Simulation summary

Crystal & Space group & System & Functional & Remark & Result & observed \\
\hline
La2LuScO6 & R3 & - & r2SCAN & - & CBM effective mass 0.72 mₑ & - \\
tetragonal Si5C & I-4m2, #119 & As-for-C substitution (AsC), sublattice concentration 1/5 & PBEsol & - & substitution energy E_sub -1.89 eV & - \\
TiAsCl & - & sheet & RPBE & doubtful & ionization potential 4.89 eV & - \\
monoclinic PbAu2Na2Ge & Cm, #8 & neutral B interstitial (B_i), 24 atoms per supercell & PBE & - & DOS near EF (about ±0.4 eV) 0.267 states/eV per atom & - \\
monoclinic Si5GeN8 & Pm, #6 & neutral N monovacancy (VN) (site 2 of 8), 28-atom simulation cell, with respect to the elemental phases & r2SCAN & doubtful & E_f 5.63 eV & - \\
rhombohedral GaAlLu6O12 & R-3, #148 & - & r2SCAN & - & transverse sound velocity vt of the polycrystalline aggregate 2.946 km s⁻¹; elastic Debye temperature θD 422.1 K & - \\
rock-salt SrTe & Fm-3m & I substituting for Te, 1 in 16 & PBE & - & computed largest energy gap near the Fermi level 1.778 eV; computed energy of the lowest unoccupied state relative to the highest occupied state 0.000 eV & undoped SrTe (Fm-3m): smallest direct gap 3.6 eV (optical spectroscopy) \\
Al4Te2SeS & - & 2D form & PBEsol & - & lattice parameter a 3.848 angstrom; lattice constant b 6.658 angstrom; nearest-neighbor distance averaged over all atoms 2.501 angstrom; separation of the outermost nuclei along the surface normal 5.077 angstrom; average bond length from Al to its 4 closest atoms 2.542 angstrom & - \\
rhombohedral CuAl & R-3m, #166 & (10-10) face, 5.6 Å thick & PET-OMat-S (machine-learned potential) & - & surface energy 1.11 J/m2 & - \\
orthorhombic Ni2CoFe & Pmm2, #25 & (110) face, 6.1 Å thick & PBE & - & DOS near EF (about ±0.2 eV) 1.096 states/eV per atom; spin polarisation near the Fermi level -77.11 %; largest atomic spin magnetic moment 2.870 μ_B & - \\
orthorhombic SnO2 & Cmmm, #65 & neutral O monovacancy (VO) (site 2 of 2), O-rich chemical potentials, 24 atoms per supercell, biaxial ε∥ = -2.4% in (110) & LDA & doubtful: it includes the strain energy of another functional's geometry & E_f 4.70 eV & - \\
trigonal HgCdTe2 & P3m1, #156 & - & PET-MAD-S 1.6 (machine-learned potential) & - & formation energy -0.39 eV per atom & - \\
Al3GaP4 & P-43m & neutral Al-on-P antisite, 32-atom cell & PBE & - & net μ_spin per cell 1.999 μ_B; largest atomic spin magnetic moment 0.160 μ_B & - \\
cubic TaHgO3 & Pm-3m, #221 & neutral O monovacancy (VO), 40 atoms per supercell & PBE & - & average outward relaxation of the first-neighbor shell around the defect 0.124 angstrom; maximum host-atom displacement Δr_max 0.462 angstrom & - \\
trigonal CrLiPBr & P3m1, #156 & - & HSEsol & - & largest atomic spin magnetic moment 3.202 μ_B & - \\
orthorhombic Sn3PbO8 & Cmmm, #65 & - & PBEsol & without LO-TO splitting & highest Γ-point phonon frequency 708 cm⁻¹ & - \\